DFT results

Be2MgTe3 (Cc) by DFT-HSE06 => calculated bandgap 2.75 eV
AlCuNi2 (I-4m2), (100) face, 3.6 Å film by MGGAC => density of electronic states g(E) within roughly 0.2 eV on either side of the Fermi level 0.794 states/eV per atom
ordered Ga0.75Al0.25Sb (Pm) by GW (G0W0 from r2SCAN) => calculated widest gap in the density of states around E_F 0.754 eV, calculated energy gap between occupied and unoccupied states 0.754 eV
PdPtSrO6 (P312), (11-20) face, 10.4 Å film by PBEsol+DMFT => highest long-lived on-site d-electron moment in the paramagnetic (PM) phase 0.057 μ_B, maximum instantaneous local moment of a d shell 1.161 μ_B
LaGa4Al (Cmcm), (110) surface, 4.3 Å film by DFT-r2SCAN => surface formation energy 0.77 J/m^2
SrB2C2 (P4/mbm), (100) face, 5.4 Å film by PET-OMat-S (machine-learned potential) => surface formation energy 1.98 J/m^2
Ni5Mo (F-43m) by MS-PBEl (remark: doubtful: it includes the strain energy of another functional's geometry) => heat of formation 0.04 eV per atom
Mo3TiN4 (P3m1) by MS-B86bl => density of electronic states g(E) within roughly 0.4 eV on either side of the Fermi level 0.396 states/eV per atom
Cu2TlKCl4 (I222), (010) face, 11.0 Å film by DFT-PBEsol => ionization energy 5.80 eV
ScRh6Ga5 (Cmmm), (010) surface, 6.4 Å film by r2SCAN+SOC => density of electronic states g(E) within roughly 0.2 eV on either side of the Fermi level 0.510 states/eV per atom
Zn2RuTi3, slab cut parallel to the (101) plane, about 9 Å thick ({310} on the underlying cubic axes), with Nb for the outermost Ti by DFT-PBEsol => workfunction 4.16 eV
lead(II) metasilicate (Pm-3m) by vdW-DF => atomic volume 11.0 Å^3/atom [lab value: PbSiO3 (P2/c): volume = 14.93 Å³/atom (diffraction)]